{"formula": "PuRuB4", "sg": "Cmmm", "xc": "HISS", "remark": "not the ground state", "density of states within about 0.4 eV of the Fermi energy [states/eV per atom]": 0.082, "spin polarisation of the electronic states near the Fermi level [%]": 16.20, "max. atomic spin moment ms [μ_B]": 4.466}
{"formula": "palladium gold tin arsenide (PdAu4SnAs2)", "sg": "Immm, No. 71", "xc": "DFT (PBEsol)", "density of states within about 0.4 eV of the Fermi energy [states/eV per atom]": 0.430}
{"formula": "ordered Ba2SiSe0.5S3.5", "sg": "P1, No. 1", "xc": "MACE-MPA-0 (machine-learned potential)", "shear modulus (VRH average) [GPa]": 14.07, "polycrystalline Young's modulus (Hill) [GPa]": 36.37, "Γ-point frequency of the computational cell's topmost phonon branch [cm⁻¹]": 511.9, "enthalpy of mixing ΔH_mix from the P21/m end members Ba2SiSe4 and Ba2SiS4 [meV per atom]": 5.868, "isotropic Poisson ratio (VRH)": 0.292, "polycrystalline longitudinal elastic wave velocity vl [km/s]": 3.562}
{"formula": "Mn-Zn compound Mn2Zn5", "case": "(001) thin film, ~10 Å thick ({11-23} of the parent hexagonal lattice), outermost Mn replaced by Ni", "xc": "DFT (PBEsol)", "density of states within about 0.2 eV of the Fermi energy [states/eV per atom]": 0.532, "spin polarisation of the electronic states near the Fermi level [%]": -29.97, "max. atomic spin moment ms [μ_B]": 2.905}
{"formula": "francium copper fluoride (Fr2CuF6)", "sg": "Fm-3m, No. 225", "case": "neutral interstitial O (O(i)), calculated in a cell of 36 atoms", "xc": "r²SCAN+rVV10", "remark": "doubtful: the cells may differ in a second way, such as a distortion that only some of them made, so their differences needn't come from the stated change", "density of states within about 0.4 eV of the Fermi energy [states/eV per atom]": 0.241}
{"formula": "MnNi2Ga3", "sg": "P4/mmm", "case": "(110) surface, 3.9 Å film", "xc": "PET-OMat-S (machine-learned potential)", "surface energy per unit area [J m-2]": 1.19}
{"formula": "Hf2Zr2Al3", "sg": "Cmmm", "case": "neutral Al-on-Hf antisite, 28-atom cell", "xc": "r2SCAN meta-GGA", "density of states within about 0.4 eV of the Fermi energy [states/eV per atom]": 0.568}
{"formula": "NbW2S3Se3", "sg": "P3m1", "case": "neutral Se vacancy (site 1 of 3), 36-atom cell, from the pure elements", "xc": "HSE06 hybrid DFT", "remark": "doubtful: it includes the strain energy of another functional's geometry", "formation energy E_f [eV]": 1.78}
{"formula": "zinc silver titanium oxide (Zn6AgTi7O21)", "sg": "P1, No. 1", "case": "middle dopant pair", "xc": "PBEsol+U", "total magnetic moment per cell [μ_B]": 2, "max. atomic spin moment ms [μ_B]": 0.625}
{"formula": "Rh2O3(II)-type gallia", "case": "(010) face, 7.5 Å thin film", "xc": "r²SCAN+D3(BJ)-ATM", "IP [eV]": 6.84}
{"formula": "Sc-Zr-Zn compound ScZrZn2", "sg": "P4/mmm, No. 123", "case": "neutral Zn on the Zr site (Zn(Zr)), 32 atoms per supercell, pure elements as reference", "xc": "PET-OMat-S (machine-learned potential)", "formation energy E_f [eV]": 0.55}
{"formula": "Na2CdSnO4", "sg": "P2/m", "xc": "DFT-LDA", "theoretical widest band gap in the vicinity of the Fermi level [eV]": 1.106, "theoretical electronic gap between occupied and empty levels [eV]": 1.106}
{"formula": "ScSbO4", "sg": "P2_1/c, No. 14", "xc": "HSE06 hybrid DFT", "atomic volume [Å³/atom]": 11.8}
{"formula": "scheelite-type hafnium germanate", "case": "substitutional H impurity at the O site (H(O)), 1 of 16 replaced", "xc": "r²SCAN+D3(BJ)-ATM", "remark": "doubtful: it includes the strain energy of another functional's geometry", "substitution energy E_sub [eV]": 5.53}
{"formula": "GaAl3P2As2", "sg": "P-4m2", "case": "Ge substituting for Al (next to 4 As), 1 in 12", "xc": "DFT (PBEsol)", "theoretical widest band gap in the vicinity of the Fermi level [eV]": 0.875, "theoretical electronic gap between occupied and empty levels [eV]": 0.000}
{"formula": "lead cadmium sulfide (Pb4CdS5)", "sg": "I4, No. 79", "xc": "HSE06 hybrid DFT", "theoretical Eg (direct) [eV]": 1.562}
{"formula": "iron trigallide (FeGa3)", "sg": "P4_2/mnm, No. 136", "case": "substitutional Zr impurity at the Ga site (Zr(Ga)) (2-fold site), 1 of 24 replaced", "xc": "DFT (PBEsol)", "substitution energy E_sub [eV]": 0.46}
{"formula": "Ta-Cr compound Ta5Cr", "sg": "Cmmm, No. 65", "case": "(100) face, 9.2 Å thin film", "xc": "r2SCAN meta-GGA", "density of states within about 0.2 eV of the Fermi energy [states/eV per atom]": 1.129}
{"formula": "zircon-type holmium orthoarsenate", "xc": "DFT (PBEsol)", "cell length a [Å]": 7.065, "lattice constant c [Å]": 6.266, "D_calc [g/cm³]": 6.452, "mean nearest-neighbour (NN) spacing [Å]": 1.798, "shortest interatomic distance d_min [Å]": 1.698, "measured": "a = 7.05, c = 6.29 Å (diffraction)"}
{"formula": "Pt-Ni-Cu compound Pt5Ni3Cu8", "sg": "C2/m, No. 12", "case": "substitutional Au impurity at the Pt site (Au(Pt)) (site 1 of 3), 1 of 15 replaced", "xc": "DFT (PBEsol)", "density of states within about 0.4 eV of the Fermi energy [states/eV per atom]": 0.762}
{"formula": "vanadium tungsten silicide (VW2Si6)", "sg": "C222, No. 21", "case": "(001) face, 12.9 Å thin film", "xc": "optB88-vdW", "vacuum work function [eV]": 4.58}
{"formula": "Ca-Pd-Ni compound Ca3PdNi", "sg": "P2_1/m, No. 11", "case": "(010) face, 4.2 Å thin film", "xc": "optB88-vdW", "surface energy per unit area [J m-2]": 0.94}
{"formula": "Sr-Rh-Ga compound SrRhGa6", "sg": "P4/mmm, No. 123", "case": "neutral vacant Sr site (Va(Sr)), calculated in a cell of 32 atoms", "xc": "r2SCAN meta-GGA", "density of states within about 0.4 eV of the Fermi energy [states/eV per atom]": 0.359}
{"formula": "barium iridium platinum germanide (Ba2IrPt3Ge4)", "sg": "P-4m2, No. 115", "xc": "r2SCAN meta-GGA", "cell length a [Å]": 4.416, "lattice constant c [Å]": 10.61}